Mg2Zn3O5 (I-4m2) / PBE / volume 12.3 Å³ per atom
PbSnS2 (R-3m), +0.5% biaxial strain in the (11-20) plane / PET-OMat-S (machine-learned potential) / volume 26.2 Å³ per atom
MoGeSi (Cmmm), +1.2% uniaxial strain along [001] / PBE / volume 14.6 Å³ per atom
Mn2TaNbO7 (Cmc21) / PBE+U / volume 12.8 Å³ per atom
Li2MgMn3O8 (R-3m) / PET-OMat-S (machine-learned potential) / volume 10.3 Å³ per atom
ZnO (P63/mmc) / rev-vdW-DF2 (remark: doubtful) / volume 14.5 Å³ per atom [experimental value: ZnO (P63mc): volume 11.90 Å³/atom (293 K, diffraction)]
Rb4AsF (R-3m) / PBE+D3(BJ) / volume 34.9 Å³ per atom
Mg2ZrGeO6 (R3) / AM05 / volume 10.8 Å³ per atom
Hf3Co2Si3 (Cmcm), +2% biaxial strain in the (001) plane / PET-MAD-S 1.6 (machine-learned potential) / volume 15.4 Å³ per atom
titanium dioxide (P6222) / LDA / volume 19.2 Å³ per atom [experimental value: TiO2 (P42/mnm): volume 10.39 Å³/atom (diffraction)]
Ga2AlP3 (Imm2) / GFN1-xTB (tight binding) / volume 22.1 Å³ per atom
NaNbS2 (P63/mmc), +3% biaxial strain in the (10-10) plane / PET-OMAD-S (machine-learned potential) / volume 18.3 Å³ per atom [experimental value: unstrained NaNbS2 (P63/mmc): volume 17.81 Å³/atom (diffraction)]
A15 V3Ga (Pm-3n), +2.25% uniaxial strain along [001] / PBE / volume 13.8 Å³ per atom
KCdI2Br (P4/mmm) / SCAN / volume 38.4 Å³ per atom
GaAl3N4 (P-4m2), -3.6% biaxial strain in the (110) plane / BLYP / volume 10.8 Å³ per atom
TaNbN2 (Imm2) / PBEsol / volume 10.6 Å³ per atom
In2BAlN4 (Pm) / PBE / volume 12.1 Å³ per atom
Co2AgPd (P2/m), -0.5% uniaxial strain along [001] / PBEsol / volume 13.2 Å³ per atom
SrPbZr2O6 (Pmm2) / SevenNet-l3i5 (machine-learned potential) / volume 15.1 Å³ per atom
Fe2PtCo9 (P4/mmm) / LDA / volume 10.5 Å³ per atom
lead metastannate (P4mm) / PBE (remark: doubtful) / volume 14.2 Å³ per atom [experimental value: PbSnO3 (Fd-3m): volume 15.39 Å³/atom (diffraction)]
Mg3Cd2Zn3Se8 (Cmm2) / PET-OMat-S (machine-learned potential) / volume 26.3 Å³ per atom
Hf2TiNbN4 (Pmn21), -1% biaxial strain in the (001) plane / PBE / volume 10.8 Å³ per atom
ZrWN2 (P-6), -3% biaxial strain in the (0001) plane / PBEsol / volume 11.1 Å³ per atom
TaNbO5 (Immm), at 4.5 GPa / MACE-MPA-0 (machine-learned potential) / volume 14.0 Å³ per atom
In2GaAlN4 (P3m1), +1% biaxial strain in the (11-20) plane / PET-OMAD-S (machine-learned potential) / volume 13.3 Å³ per atom
TaTi3Si2Ge2 (Pmmm) / PBE / volume 15.8 Å³ per atom
MgSi2 (R-3m), +1.6% uniaxial strain along [0001] / PBEsol / volume 19.2 Å³ per atom
CdSO4 (Cmcm) / PBEsol / volume 12.2 Å³ per atom [experimental value: CdSO4 (Pmn21): volume 12.12 Å³/atom (diffraction)]
Ge2SbGaTe5 (P3m1), +3% biaxial strain in the (0001) plane / rev-vdW-DF2 / volume 29.0 Å³ per atom
WC-type molybdenum phosphide, -0.5% biaxial strain in the (0001) plane / r2SCAN / volume 14.3 Å³ per atom [experimental value: unstrained MoP (P-6m2): volume 14.35 Å³/atom (diffraction)]
NaAu4Sb2 (R-3m) / PBE / volume 23.4 Å³ per atom